DFT results

When CuGaSSe in Cc (under biaxial strain of +0.75% in the (001) plane) is calculated with PBE+D4, the computed E_g is 0.25 eV. Experimentally, unstrained CuGaSSe (I-42d) has a band gap of 2.08 eV (experimental value quoted from Samanta).
When AlN in F-43m (+1.6% uniaxial strain along [111]) is calculated with PW91, the computed E_g is 3.27 eV. As measured, unstrained AlN (zincblende, F-43m) has a band gap of 5.34 eV.
When D022 titanium trialuminide in I4/mmm is calculated with DFT (PBE), the D(E) averaged from about 0.2 eV below to about 0.2 eV above E_F is 0.446 states/eV per atom and the mean magnitude of the group velocity on the Fermi surface is 4.546 10⁵ m/s.
When B2 ruthenium aluminide is calculated with DFT (PBE) (remark: without LO-TO splitting), the top zone-centre optical mode is 308 cm⁻¹.
When a freestanding sheet of NiAsS3 (keeping the NiPS3 lattice) is calculated with revPBE (remark: doubtful), the electron affinity is 5.00 eV.
We ran DFT (PBEsol) on indium niobate in Cmmm (under biaxial strain of +1% in the (001) plane) and found that its effective mass of electrons is 0.58 m₀.
We ran DFT-LDA on chalcopyrite silver indium selenide and found that its V/N is 27.0 Å3/atom. Measurements on AgInSe2 (I-42d) find a volume of 27.00 Å³/atom (diffraction).
We ran vdW-DF-cx on L12 ScGa3 in Pm-3m (keeping the ScAl3 lattice) and found that its elastic modulus C44 is 37.54 GPa, its Poisson's ratio (Voigt–Reuss–Hill average) is 0.279, its polycrystalline longitudinal sound velocity is 4.528 km/s, its transverse sound velocity v_t of the polycrystalline aggregate is 2.506 km/s and its θ_D from the mean sound velocity is 321.8 K.
When CsRbSnF6 in P-3m1 (P-3m1 order with 100% unlike pairs) is calculated with MS2 (remark: doubtful: it includes the strain energy of another functional's geometry), the energy difference ΔE with respect to the P3m1 ordered configuration is -0.007 meV/atom.
When SiSn in C2/c is calculated with MACE-MPA-0 (machine-learned potential) (remark: without LO-TO splitting), the top zone-centre optical mode is 386 cm⁻¹.
We ran DFT (PBEsol) on GeSi11 in P3m1 and found that its V/N is 20.2 Å3/atom.
We ran PBE+D3(BJ) on α-tin monoxide (under biaxial strain of -0.75% in the (001) plane) and found that its lowest Γ-point phonon frequency excluding acoustic modes (imaginary reported as negative) is 112.0 cm⁻¹.
When InB2N2P in Cm is calculated with DFT-LDA, the V/N is 13.9 Å3/atom.
When indium monotelluride in C2/m is calculated with HSE06@PBE (remark: doubtful: the step to a band edge, which was taken from another method's bands, may not hold here), the computed E_g is 0.48 eV. As measured, InTe (I4/mcm) has a band gap of 0.22 eV (polycrystal, optical absorption).
When Nb3CS2 in P-3m1 (pressure: 9 GPa) is calculated with DFT (PBEsol), the D(E) averaged from about 0.4 eV below to about 0.4 eV above E_F is 0.666 states/eV per atom.
We ran PW91 on CsAlOS in Pmm2 (remark: doubtful: it includes the strain energy of another functional's geometry) and found that its formation energy per atom is -1.59 eV atom⁻¹.